Calculated properties

When crystalline Al3Hf/a-ZrO2, with 2 O/nm² at the interface is calculated with r2SCAN meta-GGA (remark: a learned potential made the glass), the work function of the separated electrode is 4.077 eV and the W_sep (unrelaxed) is 3.197 J/m^2.
When Al(111) on Si3N4(10−10) (β-silicon nitride structure) is calculated with r2SCAN+rVV10 with HSE06 band edges, the barrier height ΦBn is 2.60 eV.
When cubic TiNiSn (110) with a perovskite SrBiO3 (010) overlayer is calculated with r2SCAN+rVV10, the work of separation (WoS) is 3.69 J/m^2, the shortest nearest-neighbour distance across the interface is 1.83 angstrom and the potential step due to the interface dipole is -0.42 eV.
We ran r2SCAN+rVV10 on cubic ScSe (100) with a hexagonal Nb5N6 (0001) overlayer and found that its work of separation (WoS) is 1.29 J/m^2, its shortest nearest-neighbour distance across the interface is 2.64 angstrom and its work function difference (film minus the substrate) is 0.41 eV.
We ran r2SCAN meta-GGA on amorphous Ge0.6Mg0.4O1.6 on GaN (remark: a learned potential made the glass) and found that its insulator density is 3.734 g/cc and its ε_inf (insulator) is 2.786.
When orthorhombic MoO3 (100) with a cubic SrN2O6 (100) overlayer is calculated with r2SCAN+rVV10, the work of separation (WoS) is 0.21 J/m^2, the shortest nearest-neighbour distance across the interface is 2.57 angstrom and the potential step due to the interface dipole is 0.65 eV.
We ran r2SCAN with HSE06's opening on SiO2(amorphous)/HfO2(largely crystalline) with a layer of 75% Sc–25% Gd mixed oxide (remark: a learned potential made the glass; 4f levels left out) and found that its theoretical VBM-to-CBM gap of the slab is 5.007 eV.
When GaP with an a-Zr0.6Hf0.4O2 overlayer is calculated with r2SCAN with hybrid band edges (remark: a learned potential made the glass; this method failed its lab check), the barrier height for electrons going from the semiconductor to the insulator is 1.153 eV and the barrier height for holes going from the semiconductor to the insulator is 2.243 eV.
We ran HSE06 hybrid DFT on SiC (space group F-43m, #216) and found that its theoretical bandgap energy is 2.22 eV. When SiC (F-43m) is measured, the band gap is 2.4 eV (cubic 3C zincblende).
We ran HSE06 + spin-orbit coupling on the Ga0.5In0.5Sb/In0.375Al0.4375Ga0.1875Sb heterojunction on a (001) In0.8125Ga0.1875Sb substrate (remark: a layer has next to no gap) and found that its barrier height for electrons going from the first layer to the second layer is 0.428 eV, its barrier height for holes going from the first layer to the second layer is 0.171 eV, its theoretical energy gap of the first layer is 0.001 eV and its theoretical energy gap of the second layer is 0.600 eV.
We ran r2SCAN with HSE06's opening on SiO2(amorphous)/HfO2(largely crystalline) with a layer of 75% Ga–25% Ba mixed oxide (remark: a learned potential made the glass) and found that its theoretical VBM-to-CBM gap of the slab is 4.826 eV.
We ran r2SCAN+rVV10 on rhombohedral BiAlO3 (11-20) with a hexagonal V2AlC (0001) overlayer (remark: this method failed a lab check: work of separation) and found that its work of separation (WoS) is 3.75 J/m^2.